Formula	Space group	Case	Method	Remark	Result	expt.
L12 Rh3V	-	+1.6% biaxial strain parallel to (111)	HSE06	-	calculated VBM–CBM gap 0.00 eV	-
SnGe4Si7	Cm, no. 8	-3% biaxial (010) strain at constant perpendicular cell length	LDA	-	strain energy per atom 26.46 meV per atom; average in-plane stress (tensile positive) -6.886 GPa	-
Ta4Ca3NaN8	R-3m, no. 166	+1.5% axial strain in the [11-20] direction	PBEsol	-	mean atomic volume 11.9 Å³ per atom	-
Bi2GeN2O2	P-3m1, no. 164	-	GW (G0W0@r2SCAN)	-	energy at which optical absorption first reaches 10 per micrometre 2.859 eV; R at 589 nm 25.32 %; refractive index at 589 nm 3.022; optical constant k at λ = 589 nm 0.096; refractive index at 193 nm 1.960; optical constant k at λ = 193 nm 1.855	-
GaInNAs	Pmm2, no. 25	-	PBEsol	-	mean atomic volume 18.7 Å³ per atom	-
C11H20As2O3	P1, no. 1	-	rVV10	-	calculated minimum direct band gap 2.871 eV	-
Pd2SrAsP3	Imm2, no. 44	+1.6% biaxial strain parallel to (010)	LDA	-	average DOS within approximately ±0.2 eV of the Fermi level 0.232 states/eV per atom; strain energy per atom 5.385 meV per atom; average in-plane stress (tensile positive) 2.563 GPa	-
Ca2CPNIBr	Pm, no. 6	-	HLE17	doubtful	electron effective mass 2.63 m₀	-
Al6WNb	Cmmm, no. 65	-	r²SCAN	-	volumetric mass density 5.945 g/cm³; mean nearest-neighbor separation 2.676 Å; cell parameter a 5.395 Å; lattice parameter b 16.23 Å; lattice parameter c 8.397 Å; avg. NN distance at the W site (12 neighbors) 2.778 Å	-
CuRuW2Nb4	R-3m, no. 166	-	r²SCAN	-	bulk elastic modulus 224 GPa	-
In3Pu	Pm-3m, no. 221	-	PET-OMat-S (machine-learned potential)	-	formation energy -0.28 eV/atom	-
WO3	Pbcn, no. 60	-2% biaxial strain parallel to (001)	PBEsol	-	calculated minimum direct band gap 1.329 eV	unstrained WO3 (P21/c): smallest direct gap 3.5 eV (direct optical gap, photoelectrochemical)
NiTi3S6	R-3, no. 148	-	mBEEF	doubtful: it includes the strain energy of another functional's geometry	formation energy -1.24 eV/atom	-
FeCu	P4/mmm	-	MACE-MPA-0 (machine-learned potential)	without LO-TO splitting	top zone-centre optical mode 247 cm⁻¹	-
TaCuAl	Imma	-	PBEsol	-	Voigt–Reuss–Hill shear modulus 115.3 GPa; E_Hill 286.0 GPa; Hill-averaged Poisson ratio 0.241; polycrystalline longitudinal sound velocity 5.638 km/s; isotropic aggregate V_S 3.295 km/s; Debye temperature Θ_D from the average sound velocity 449.7 K	-
SnGe3Se3Te	Amm2, no. 38	+2% biaxial (100) strain at constant perpendicular cell length	mBJ	-	energy at which optical absorption first reaches 10 per micrometre 1.119 eV; R at 589 nm 62.16 %; refractive index at 589 nm 5.047; optical constant k at λ = 589 nm 4.096; refractive index at 193 nm 1.085; optical constant k at λ = 193 nm 1.971	-
rock-salt InN	-	-	PET-OMAD-S (machine-learned potential)	-	formation energy 0.15 eV/atom	InN (wurtzite, P63mc): formation enthalpy -21 kJ/mol (298 K)
Mo3Co4Sn2	P-3m1	-	PBEsol+DMFT	-	highest long-lived on-site d-electron moment in the paramagnetic (PM) phase 0.889 μ_B; max. d-shell μ_inst 1.833 μ_B; quasiparticle mass enhancement factor m*/m_b 2.088	-
Au7Ag2In2	C2/m	-	MACE-MPA-0 (machine-learned potential)	-	formation energy -0.08 eV/atom	-
C10H14FeN4O12	P-1, no. 2	-	r2SCAN+rVV10	-	cell parameter a 4.943 Å; lattice parameter c 9.479 Å; volumetric mass density 2.056 g/cm³; mean nearest-neighbor separation 1.138 Å; shortest Fe–neighbor distance in the first coordination shell 2.026 Å; longest Fe–X distance (X = first-shell neighbor) 2.159 Å	a = 5.036, b = 9.626, c = 8.128 Å (292 K, X-ray diffraction, on the paper's own axes)
Sn2CoCu4S7	C2, no. 5	-	r²SCAN	not the ground state	highest spin moment of any atom 2.291 μ_B	-
Al3B5N6Sb2	Pm, no. 6	-	r2SCAN+rVV10	-	formation energy -0.35 eV/atom	-
Cu4Cd3GeBi4	P-43m, no. 215	-	LDA	-	mean atomic volume 21.4 Å³ per atom	-
Pt4YCa3	I4/mmm, no. 139	-	r2SCAN+D3(BJ)	-	formation energy -1.05 eV/atom	-